Simulation summary

Formula  Space group  Theory  Result  measured
NaSrGeNbO6  F-43m  MACE-MPA-0 (machine-learned potential)  atomic volume 12.0 Å³ per atom  -
ThSi2-type YSi2  No. 141  DFT-r2SCAN  atomic volume 19.2 Å³ per atom  YSi2 (P6/mmm): volume = 17.53 Å³/atom (diffraction)
tetragonal HgMn6S7  No. 119  PBEsol+DMFT  maximum PM-phase persistent d-shell moment 4.793 Bohr magnetons; largest instantaneous d-shell moment m_inst 4.814 Bohr magnetons  -
PtNiGeSi  Pm  SevenNet-0 (machine-learned potential)  softest optical mode frequency at q = 0 (negative if unstable) 52.50 cm⁻¹  -